DFT results

* Ga6Al2As7Sb (space group Cm): GFN1-xTB (tight binding) volume per atom 24 Å³/atom
* monoclinic LiH4AsCO3 (space group #14): MACE-MPA-0+D3(BJ) (machine-learned potential) volume per atom 11 Å³/atom
* hexagonal Ga2Ir (space group #189): SevenNet-l3i5 (machine-learned potential) volume per atom 15 Å³/atom; vs experiment: Ga2Ir (Cmcm): volume 15.32 Å³/atom (diffraction)
* Pd10ZnAg (space group C2/m): r2SCAN meta-GGA volume per atom 15 Å³/atom
* HfTi2Fe3Ir3Ga3 (space group Imm2): MACE-MPA-0 (machine-learned potential) volume per atom 14 Å³/atom
* monoclinic Bi2O2Se3Sr2 (space group #12): r2SCAN meta-GGA volume per atom 25 Å³/atom; vs experiment: Bi2O2Se3Sr2 (P21/c): volume 24.33 Å³/atom (295 K, diffraction)
* rhombohedral CaGa2O6Sn (space group #148): HSE06 hybrid DFT volume per atom 13 Å³/atom
* cubic AsRhTi (space group #216): HSE06 hybrid DFT volume per atom 16 Å³/atom; vs experiment: AsRhTi (Pnma): volume 14.88 Å³/atom (diffraction)
* hexagonal CuMgSb (space group #186): r2SCAN meta-GGA volume per atom 20 Å³/atom; vs experiment: CuMgSb (F-43m): volume 19.55 Å³/atom (diffraction)
* TaHf2S4Te2 (space group Cm): r²SCAN+rVV10 volume per atom 24 Å³/atom
* tetragonal Hf4N4V (space group #87): PET-OMat-S (machine-learned potential) volume per atom 12 Å³/atom
* TiTaSe4 (space group C2/m): PET-OMAD-S (machine-learned potential) volume per atom 24 Å³/atom
* orthorhombic Cu3O6V (space group #36): r2SCAN meta-GGA volume per atom 12 Å³/atom
* tetragonal Ag4Pd4Pt (space group #139): GGA-PBEsol volume per atom 15 Å³/atom
* orthorhombic PtTa (space group #51): EAM (force field) volume per atom 17 Å³/atom
* orthorhombic MoNb3Ru2 (space group #65): PET-OMat-S (machine-learned potential) volume per atom 16 Å³/atom
* cubic Cr5Ti3 (space group #229): GGA-PBEsol volume per atom 13 Å³/atom
* OsAl (space group Pm-3m): GGA-PBEsol volume per atom 13 Å³/atom
* ZnTe (space group P4/nmm): r²SCAN+rVV10+SOC volume per atom 28 Å³/atom; vs experiment: ZnTe (F-43m): volume 28.08 Å³/atom (diffraction)
* monoclinic ordered Zr2Se0.5S0.5 (space group #12): r2SCAN meta-GGA volume per atom 21 Å³/atom
* In3PAs2 (space group Pm): r²SCAN+D4 volume per atom 27 Å³/atom
* hexagonal LuO6ScY2 (space group #187): GGA-PBEsol volume per atom 14 Å³/atom
* tetragonal H2Hf2Pd (space group #139): PET-MAD-S 1.6 (machine-learned potential) volume per atom 12 Å³/atom
* orthorhombic HfSiV (space group #69): MACE-MPA-0 (machine-learned potential) volume per atom 16 Å³/atom
* tetragonal Br7Mn2Rb3 (space group #139): DFT-LDA (remark: not the ground state) volume per atom 30 Å³/atom
* SrCd2Ge2 (space group I4/mmm): GGA-PBEsol volume per atom 23 Å³/atom; vs experiment: volume 24.18 Å³/atom (diffraction)
* orthorhombic ordered YSc3Sb0.5As3.5 (space group #44): GGA-PBEsol volume per atom 21 Å³/atom
* monoclinic ordered Sn0.25Ge0.75 (space group #10): r2SCAN meta-GGA volume per atom 26 Å³/atom
* orthorhombic AuCu2La4Ru (space group #25): PET-OMAD-S (machine-learned potential) volume per atom 24 Å³/atom
* tetragonal CoPdZr4 (space group #124): r²SCAN+rVV10 volume per atom 19 Å³/atom
* monoclinic Fe2IrRh6 (space group #12): CHGNet 0.3.0 (machine-learned potential) volume per atom 14 Å³/atom
* Ni2PtAgCu4 (space group Pmm2): GGA-PBEsol volume per atom 12 Å³/atom